Simulation summary

compound & space group & case & functional & computed band gap [eV] & measured \\
\hline
orthorhombic tin dichloride & P212121, no. 19 & lattice parameters set to GeCl2 values & hybrid DFT (HSE06) & 3.28 & unstrained SnCl2 (Pnma): band gap = 3.9 eV (300 K, diffuse reflectance) \\
rhombohedral Ba4MgS5 & R-3m, no. 166 & - & hybrid DFT (HSE06) & 2.95 & - \\
monoclinic Al2As2InP & Cm, no. 8 & - & DD-r2SCANH+SOC & 1.70 & - \\
Y2CN2O2 & P63/mmc & +1.5% uniaxial strain along [0001] & rMGGAC & 4.75 & - \\